Simulation summary

revPBE0 predicts that rubidium lithium selenide (RbLiSe) (space group P4/nmm, #129) has a calculated minimum direct band gap of 4.205 eV.

TASK gives scheelite-type yttrium orthovanadate (-1% strain applied along the [001] axis) a calculated minimum direct band gap of 3.525 eV. As measured, unstrained YVO4 (I41/amd) has a band gap of 3.5 eV (host of activated phosphor).

HSE gives Ge₂O₆Zr (space group P3̄1m, #162) a calculated minimum direct band gap of 5.499 eV.

HSE predicts that ZnSe (space group P3m1) has a calculated minimum direct band gap of 2.357 eV. In experiments on ZnSe (F-43m), the band gap is 2.71 eV (298 K).

r²SCAN0 gives cesium strontium lead selenide (Cs₂SrPb₂Se₄) (space group C2/m, #12) a calculated minimum direct band gap of 2.551 eV.

MS2 gives GeSe₄Sn (space group C2, #5) a calculated minimum direct band gap of 1.984 eV.

r²SCAN gives Cd₃Mg₂SSe₄ (space group R3m, #160) (+1.5% equibiaxial strain in (0001)) a calculated minimum direct band gap of 1.606 eV.

HSE gives Al₂SSi (space group I4̄2d, #122) (-2% strain applied along the [100] axis) a calculated minimum direct band gap of 2.152 eV.

evGW0@r²SCAN predicts that B7NP6 (space group I-4m2) has a calculated minimum direct band gap of 1.346 eV.

GLLB-SC predicts that macedonite (lead titanium oxide) (+3% shear, axes [110] and [001]) has a calculated minimum direct band gap of 4.256 eV.

HSE predicts that S₂SeTe₂Zn₅ (space group Cm, #8) ((001)-plane biaxial strain: +2%, cell clamped out of plane) has a calculated minimum direct band gap of 1.847 eV, an elastic strain energy of 7.828 meV per atom and an average of the two in-plane principal stresses (tension taken as positive) of 2.506 GPa.

HSE predicts that half-Heusler titanium cobalt antimonide (-2% strain applied along the [110] axis) has a calculated minimum direct band gap of 2.339 eV.

r²SCAN+SOC predicts that Al₂As₃In₂Sb (space group P4̄m2, #115) has a calculated minimum direct band gap of 0.614 eV.

r²SCANh gives rubidium silver sulfide (RbAgS) (space group P6̄m2, #187) a calculated minimum direct band gap of 1.341 eV.

GW (G0W0@r²SCAN) gives magnesium zinc selenide (MgZn₂Se₃) (space group P6₃mc, #186) a calculated minimum direct band gap of 2.993 eV.

mBJ gives wurtzite cadmium(II) sulfide (space group P6₃mc, #186) (+4.5% equibiaxial strain in (0001)) a calculated minimum direct band gap of 2.516 eV. In experiments on unstrained CdS (P63mc), the band gap is 2.4 eV (bulk).

r²SCAN+rVV10+SOC gives lead zinc telluride (PbZn₃Te₄) (space group P4̄3m, #215) (remark: doubtful: the gap is so narrow that the bands may be crossed or inverted) a calculated minimum direct band gap of 1.160 eV.

LC-ωPBE predicts that Ga₂MgN₄Si (space group I4̄2m, #121) has a calculated minimum direct band gap of 9.847 eV.

HSE gives C₄HfSiZr₂ (space group P3m1, #156) (-0.75% equibiaxial strain in (112̄0)) a calculated minimum direct band gap of 1.702 eV.

r²SCAN gives KAg2VO4 (space group I-42m) (at 2.5 GPa) a calculated minimum direct band gap of 1.377 eV.

HSE predicts that CdZn2SSe2 (space group Imm2) (on the lattice of MgZn2SSe2) has a calculated minimum direct band gap of 2.262 eV.

mBEEF gives Li3CuCl4 (space group I-42m) a calculated minimum direct band gap of 3.517 eV.

N12 gives mercury magnesium zinc sulfide (Hg₂MgZn₃S₆) (space group Cm, #8) (+2.25% shear, axes [001] and [010]) a calculated minimum direct band gap of 1.094 eV.

r²SCAN-L gives BaFI (space group P-6m2) a calculated minimum direct band gap of 3.933 eV.

HISS predicts that Cd₃S₄TeZn₂ (space group R3m, #160) has a calculated minimum direct band gap of 1.553 eV and a harmonic mean of the directional hole effective masses of 0.329 m₀.

GGA-PBEsol predicts that lithium zinc scandium selenide (LiZn₂ScSe₄) (space group I4̄2m, #121) (lattice parameters set to LiZn₂GaSe₄ values) has a calculated minimum direct band gap of 2.227 eV.

MS1 predicts that Al₂B₂GaN₅ (space group Cm, #8) (+1.8% shear, axes [001] and [010]) has a calculated minimum direct band gap of 3.546 eV.

HSE gives barium magnesium bismuth fluoride (BaMgBiF) (space group P4/nmm, #129) a calculated minimum direct band gap of 1.541 eV. Experiment gives it a band gap of 0.9 eV (LaOAgS-type (1111) tetragonal, powder, diffuse reflectance).

B3PW91 predicts that copper gallium selenide (space group P4̄m2, #115) has a calculated minimum direct band gap of 1.220 eV. As measured, CuGaSe2 (chalcopyrite, I-42d) has a band gap of 1.7 eV (direct).

HSE predicts that scandium orthophosphate (space group P2₁/c, #14) has a calculated minimum direct band gap of 5.116 eV.

HSE gives Hf2PtS3Se3 (space group P3m1) a calculated minimum direct band gap of 1.951 eV.

LDA predicts that scandium indium nitride (ScInN₂) (space group P4/nmm, #129) has a calculated minimum direct band gap of 0.472 eV.